Computed values

r²SCAN+rVV10 predicts that BaSr2Sn3O9 (space group #123) (remark: doubtful) has a harmonic mean of the directional hole effective masses of 1.471 m_0.

SCAN gives spinel magnesium chromite (remark: not the ground state) a magnetic moment of 0.9 Bohr magnetons per atom.

MACE-MPA-0 (machine-learned potential) gives GaSc2N3 (space group #71) a cell volume per atom of 11 Å³ per atom.

As measured, unstrained CdCr2S4 (cubic spinel, Fd-3m) has a highest zone-centre phonon of 396 cm⁻¹ (single crystal, Raman scattering). DFT-PBE predicts that spinel CdCr2S4 (space group Fd-3m) (-0.5% biaxial strain in the (001) plane) (remark: without LO-TO splitting) has an ω_max(Γ) of 369 cm-1.

In the lab, unstrained FeB (Pnma) shows an ordered moment of 1.1 μB (for Fe, 4 K, magnetisation). DFT-PBE predicts that β-iron monoboride (biaxially strained by +2% in the (001) plane, cell otherwise fixed) has a mean density of states in a window of roughly ±0.2 eV centred on EF of 0.832 states/eV per atom, a spin polarization near the Fermi level of -62.93 %, a max. atomic spin moment ms of 1.317 μB and a mean in-plane stress (negative in compression) of 11.87 GPa.

optB88-vdW predicts that Y3CF5 (space group #189) (remark: doubtful: it includes the strain energy of another functional's geometry) has a heat of formation of -3.3 eV per atom.

DFT-PBE gives GeCo (space group Pm-3m) (spins alternating (111) planes) a magnetic moment of 0.0 Bohr magnetons per atom.

WC predicts that PbCdS2 (space group P3m1) (at 1 GPa) has a calculated smallest direct gap of 1.785 eV.

DFT-PBE gives GaB4N4P (space group #160) a calculated bandgap energy of 0.0 eV.

PET-MAD-S 1.6 (machine-learned potential) predicts that InGa3Al2Sb6 (space group #8) has a Hill-averaged shear modulus GH of 25.86 GPa and an E_VRH of 65.72 GPa.

PET-OMat-S (machine-learned potential) predicts that Mo3W5N8 (space group Cm) has an incompressibility of 332 GPa.

DFT-PBEsol predicts that ordered TlGaSe0.5Te1.5 (space group #42) (remark: doubtful: the gap is so narrow that the bands may be inverted) has an electron effective mass m* of 0.13 m_0.

When CdSnO3 (Pnma) is measured, the band gap is 3.0 eV (powder). PBE0@PBE gives cadmium metastannate (space group #62) a calculated bandgap energy of 2.9 eV.

rigid-ion Morse (force field) predicts that SrAl2TiO6 (space group #123) has a C11 of 207.1 GPa, a C12 of 224.1 GPa, a C13 of 131.5 GPa, a C33 of 314.6 GPa and a C44 of 36.34 GPa.

PET-MAD-S 1.6+D3(BJ) (machine-learned potential) predicts that Mg6SeSTe4 (space group #21) has a softest optical mode frequency at q = 0 (negative if unstable) of 52.09 cm-1.

GLLB-SC predicts that defect chalcopyrite mercury gallium selenide (biaxially strained by -3% in the (110) plane, cell otherwise fixed) has an electron effective mass m* of 0.14 m_0.